Computed values

Formula  Symmetry  Method  Calculated band gap [eV]  experiment
Ba3Sn2As4  C2/c  HSE06  1.05  -
AgUBr₆  P3̄1m  HSE06  2.24  -
Na₄NiTeO₆  P1̄  HSE06  3.86  -
CsLiAgCl₃  Cmcm  HSE06  4.28  -
CaMg2N2  P-3m1  GW (G0W0 from r2SCAN)  3.77  band gap 3.2 eV (trigonal P-3m1, powder, 300 K, diffuse reflectance)
BaSbF₇  P2₁/c  HSE06  5.17  -
MgPtPuO₆  P3̄1c  HSE06  2.32  -
FeRh4  C2/m  r2SCAN  0.00  -